Compound & Space group & Case & Theory & Remark & Result & experimental value \\
\hline
triclinic CuWO4 & P-1 & at 1.5 GPa & r²SCAN & - & a-axis lattice constant 4.652 Å; cell parameter along the b axis 4.887 Å; length of lattice vector c 5.831 Å; crystallographic density Dx 7.866 g/cc; average nearest-neighbour interatomic distance 1.853 Å; shortest O–neighbor distance in the first coordination shell 1.787 Å & CuWO4 (P-1) at ambient pressure: density = 7.5 g/cm³ (298 K); CuWO4 (triclinic cuproscheelite, P-1): a = 4.709, b = 5.845, c = 4.884 Å (powder x-ray diffraction, on the paper's own axes) \\
Pb7S6Se2Sn & #10 & +3% equibiaxial strain in (100) & HSE06 & - & a-axis lattice constant 7.182 Å; cell parameter along the b axis 4.368 Å; length of lattice vector c 14.50 Å; crystallographic density Dx 7.097 g/cc; average nearest-neighbour interatomic distance 2.978 Å; shortest Pb–neighbor distance in the first coordination shell 2.944 Å & - \\
Br3Cs2I3Mo & #164 & +1% equibiaxial strain in (0001) & r²SCAN & - & a-axis lattice constant 7.992 Å; length of lattice vector c 13.03 Å; crystallographic density Dx 4.526 g/cc; average nearest-neighbour interatomic distance 2.944 Å; shortest I–neighbor distance in the first coordination shell 2.772 Å; longest I bond length in the first coordination shell 2.772 Å & - \\
Y3Pd & Cmcm & at 6 GPa & r²SCAN & - & a-axis lattice constant 3.731 Å; cell parameter along the b axis 11.99 Å; length of lattice vector c 8.987 Å; crystallographic density Dx 6.167 g/cc; average nearest-neighbour interatomic distance 2.887 Å; Pd-site bond length averaged over the 8 nearest neighbours 2.961 Å & - \\
Ge3Si3Sn4 & #44 & -4.5% equibiaxial strain in (001) & r²SCAN & - & a-axis lattice constant 4.008 Å; cell parameter along the b axis 4.029 Å; length of lattice vector c 31.04 Å; crystallographic density Dx 5.147 g/cc; average nearest-neighbour interatomic distance 2.500 Å; shortest Si–neighbor distance in the first coordination shell 2.387 Å & - \\
CGe4Si4Sn & #8 & +1.5% equibiaxial strain in (100) & r²SCAN & - & a-axis lattice constant 19.95 Å; cell parameter along the b axis 3.859 Å; length of lattice vector c 5.504 Å; crystallographic density Dx 4.342 g/cc; average nearest-neighbour interatomic distance 2.254 Å; shortest Ge–neighbor distance in the first coordination shell 2.380 Å & - \\
CuGaOSe & #156 & 5 GPa & r²SCAN & - & a-axis lattice constant 3.565 Å; length of lattice vector c 5.834 Å; crystallographic density Dx 5.902 g/cc; average nearest-neighbour interatomic distance 2.008 Å; shortest Se–neighbor distance in the first coordination shell 2.331 Å; longest Se bond length in the first coordination shell 2.396 Å & - \\
PdTa6V2 & #71 & +1.5% [010] uniaxial strain & r²SCAN & - & a-axis lattice constant 3.278 Å; cell parameter along the b axis 9.613 Å; length of lattice vector c 9.556 Å; crystallographic density Dx 14.27 g/cc; average nearest-neighbour interatomic distance 2.755 Å; shortest Ta–neighbor distance in the first coordination shell 2.745 Å & - \\
BaIO6Rh & #149 & - & HSE06 & doubtful: two programs disagree under PBEsol & a-axis lattice constant 5.207 Å; average nearest-neighbour interatomic distance 1.988 Å & - \\
AlHf5Rh4 & #123 & 1.5 GPa & r²SCAN & - & a-axis lattice constant 3.340 Å; length of lattice vector c 15.44 Å; crystallographic density Dx 12.84 g/cc; average nearest-neighbour interatomic distance 2.806 Å; shortest Al–neighbor distance in the first coordination shell 2.867 Å; longest Al bond length in the first coordination shell 3.340 Å & - \\
C10H2CuF12O4 & #2 & 4 GPa & r2SCAN+D3(BJ) & - & a-axis lattice constant 4.614 Å; length of lattice vector c 10.96 Å; crystallographic density Dx 2.844 g/cc; average nearest-neighbour interatomic distance 1.296 Å; shortest C–neighbor distance in the first coordination shell 1.071 Å; longest C bond length in the first coordination shell 1.529 Å & C10H2CuF12O4 (P-1): a = 5.428, b = 5.849 Å (100 K, crystal structure analysis, on the paper's own axes) \\
C7H9NO6S & #2 & 1.5 GPa & r2SCAN+D3(BJ) & - & a-axis lattice constant 4.932 Å; cell parameter along the b axis 7.241 Å; length of lattice vector c 11.73 Å; crystallographic density Dx 1.876 g/cc; average nearest-neighbour interatomic distance 1.161 Å; shortest S–neighbor distance in the first coordination shell 1.447 Å & C7H9NO6S (P-1): a = 5.206, b = 7.577, c = 11.837 Å (single crystal, 293 K, single-crystal X-ray diffraction, on the paper's own axes) \\
Ag4Cu10NiPt & #6 & +3% [001] uniaxial strain & r²SCAN & - & a-axis lattice constant 4.578 Å; cell parameter along the b axis 2.663 Å; length of lattice vector c 17.66 Å; crystallographic density Dx 10.23 g/cc; average nearest-neighbour interatomic distance 2.575 Å; shortest Ag–neighbor distance in the first coordination shell 2.642 Å & - \\
C2H9N11O8 & #15 & 1 GPa & r2SCAN+D3(BJ) & - & a-axis lattice constant 11.44 Å; cell parameter along the b axis 8.074 Å; crystallographic density Dx 2.021 g/cc; average nearest-neighbour interatomic distance 1.142 Å; shortest C–neighbor distance in the first coordination shell 1.310 Å; longest C bond length in the first coordination shell 1.368 Å & C2H9N11O8 (C2/c): a = 11.892, b = 8.131, c = 13.038 Å (295 K, X-ray diffraction, on the paper's own axes) \\
Ag10HfTi & #139 & -0.5% [001] uniaxial strain & r²SCAN & - & a-axis lattice constant 4.149 Å; length of lattice vector c 24.45 Å; crystallographic density Dx 10.30 g/cc; average nearest-neighbour interatomic distance 2.896 Å; shortest Ag–neighbor distance in the first coordination shell 2.881 Å; longest Ag bond length in the first coordination shell 2.942 Å & - \\
Co4NbRu2Ta & #25 & - & r²SCAN & - & a-axis lattice constant 3.705 Å; cell parameter along the b axis 3.705 Å; length of lattice vector c 7.405 Å; crystallographic density Dx 11.63 g/cc; average nearest-neighbour interatomic distance 2.579 Å & - \\
NbS2 & P63/mmc & -2% uniaxial strain along [11-20] & r2SCAN+D3(BJ) & - & a-axis lattice constant 3.350 Å; length of lattice vector c 23.63 Å; crystallographic density Dx 4.603 g/cc; average nearest-neighbour interatomic distance 2.463 Å; shortest S–neighbor distance in the first coordination shell 2.461 Å; longest S bond length in the first coordination shell 2.478 Å & unstrained NbS2 (rhombohedral, R3m): density = 4.4 g/cm³ (298 K) \\
Ag2STe2 & #12 & +3% [010] uniaxial strain & r²SCAN & - & a-axis lattice constant 17.01 Å; cell parameter along the b axis 4.455 Å; length of lattice vector c 7.250 Å; crystallographic density Dx 6.080 g/cc; average nearest-neighbour interatomic distance 2.571 Å; shortest S–neighbor distance in the first coordination shell 2.425 Å & - \\
CoMoNbRu & #216 & +1.2% [111] uniaxial strain & PBEsol & - & a-axis lattice constant 6.083 Å; crystallographic density Dx 10.30 g/cc; average nearest-neighbour interatomic distance 2.601 Å; shortest Mo–neighbor distance in the first coordination shell 2.598 Å; longest Mo bond length in the first coordination shell 2.745 Å; average lateral strain -0.497 % & - \\
tetragonal LaVO4 & I41/amd & +0.75% biaxial strain in the (001) plane & HSE06 & - & a-axis lattice constant 7.516 Å; length of lattice vector c 6.493 Å; crystallographic density Dx 4.596 g/cc; average nearest-neighbour interatomic distance 1.837 Å; shortest La–neighbor distance in the first coordination shell 2.501 Å; longest La bond length in the first coordination shell 2.534 Å & unstrained LaVO4 (I41/amd): a = 7.458, c = 6.542 Å (X-ray diffraction) \\
Ge3NiPd3Ti2 & #38 & -1.5% equibiaxial strain in (001) & r²SCAN & - & a-axis lattice constant 3.651 Å; cell parameter along the b axis 11.12 Å; length of lattice vector c 6.611 Å; crystallographic density Dx 8.557 g/cc; average nearest-neighbour interatomic distance 2.528 Å; shortest Ge–neighbor distance in the first coordination shell 2.449 Å & - \\
C6H8O4 & #1 & 1 GPa & r2SCAN+D3(BJ) & doubtful & a-axis lattice constant 4.288 Å; cell parameter along the b axis 4.482 Å; ΔV/V0 -5.334 % & C6H8O4 (P1): a = 4.558, b = 4.747, c = 8.15 Å (293 K, X-ray diffraction, on the paper's own axes) \\
C16H2Br2F10N4 & #2 & 2 GPa & HSE06+D3 & - & a-axis lattice constant 4.731 Å; cell parameter along the b axis 8.450 Å; length of lattice vector c 9.869 Å; crystallographic density Dx 2.605 g/cc; average nearest-neighbour interatomic distance 1.339 Å; shortest C–neighbor distance in the first coordination shell 1.078 Å & C16H2Br2F10N4 (P-1): a = 4.959, b = 8.559, c = 10.259 Å (single crystal, 100 K, single-crystal X-ray diffraction, on the paper's own axes) \\
S2Se2SnTi & #8 & - & r2SCAN+D3(BJ) & - & a-axis lattice constant 13.53 Å; cell parameter along the b axis 3.596 Å; length of lattice vector c 6.403 Å; crystallographic density Dx 4.676 g/cc; average nearest-neighbour interatomic distance 2.512 Å; conventional-cell β 117.6 ° & - \\